Computed values

## ZnCd2Se3 in I212121
HSE06 hybrid DFT results
calculated electronic band gap: 0.97 eV
experiment: ZnCd2Se3 (alloy, P63mc): band gap 1.99 eV (295 K, photoluminescence)

## W3MoC4 in P-6m2
PBEsol+DMFT results
calculated electronic band gap: 0.00 eV